Simulation summary

WC run on Mn3Ga (space group Pm-3n) (remark: not the ground state; doubtful) finished: total magnetic moment per atom = 0.3 μB/atom [experimental value: Mn3Ga (tetragonal D0_22, I4/mmm): saturation moment per atom = 0.25 μB (approximate value)]
SevenNet-l3i5 (machine-learned potential) run on Lu2GaAlO6 (space group R3) finished: lowest zone-center optical phonon frequency (negative if imaginary) = 118.1 cm-1
r2SCAN meta-GGA run on orthorhombic TaNbW2 (space group Pmmm) finished: formation energy = -0.1 eV atom⁻¹
GFN1-xTB (tight binding) run on Mo4S7Se (space group Cm) (remark: doubtful: it relaxed to a cell whose proportions differ from the given one's by over 8%) finished: volume per atom = 18 Å³ per atom
GGA-PBEsol run on trigonal Pt2HgTe3 (space group P-3m1) finished: volume per atom = 24 Å³ per atom
PET-OMAD-S (machine-learned potential) run on tetragonal SrCaZrTiO6 (space group P-42c), +2% uniaxial strain along [001] finished: volume per atom = 12 Å³ per atom
DFT-LDA run on chalcopyrite copper gallium selenide, -1.6% biaxial strain in the (001) plane finished: lowest zone-center optical phonon frequency (negative if imaginary) = 67.76 cm-1
MACE-MPA-0 (machine-learned potential) run on cubic As2Pb2O7 (space group Fd-3m) finished: volume per atom = 13 Å³ per atom
HSE06 hybrid DFT run on orthorhombic FeTeS (space group Pmn21), +6.75% shear strain between [001] and [100] finished: computed lowest direct band-gap energy E_dir = 1.398 eV
GGA-PBE run on Ca2PI (space group R-3m), +2.4% uniaxial strain along [11-20] finished: volume per atom = 30 Å³ per atom [experimental value: unstrained Ca2PI (R-3m): volume = 29.75 Å³/atom (diffraction)]
GGA-PBEsol run on PtNiSi2 (space group Pmn21), +1% uniaxial strain along [010] finished: maximum first-shell Pt–neighbour separation r_max = 2.822 angstrom, ⟨ε⊥⟩ = -0.345 %
GGA-PBE run on orthorhombic InGaPSb (space group P2221) finished: crystal density = 4.983 g/cm3, ⟨dNN⟩ = 2.558 angstrom, unit-cell parameter a = 6.088 angstrom, b lattice parameter = 6.103 angstrom, c-axis lattice parameter = 6.051 angstrom, mean bond length between the P site and its 4 nearest neighbours = 2.547 angstrom
PET-OMat-S (machine-learned potential) run on trigonal Pb2SnS3 (space group P-3m1) finished: elastic stiffness c44 = 42.04 GPa, Poisson's ratio (Voigt–Reuss–Hill average) = 0.289, longitudinal sound speed in the polycrystalline material = 3.677 km s⁻¹, aggregate shear-wave velocity VS = 2.004 km s⁻¹, Debye temperature from elastic constants = 223.7 K
MACE-MPA-0+D3(BJ) (machine-learned potential) run on monoclinic MgTiO3 (magnesium metatitanate) (space group C2/m), +3% biaxial strain in the (001) plane, other dimensions held finished: energy difference ΔE with respect to the unstrained lattice = 20.52 meV/atom, average in-plane normal stress (+ tensile, − compressive) = 9.489 GPa
GGA-PBEsol run on hexagonal AgPb2 (space group P6/mmm) finished: volume per atom = 26 Å³ per atom
GGA-PBEsol run on cubic Ba2YNbO6 (BYNO) (space group Fm-3m), -4.5% uniaxial strain along [111] finished: volume per atom = 15 Å³ per atom [experimental value: unstrained Ba2YNbO6 (Fm-3m): volume = 14.99 Å³/atom (diffraction)]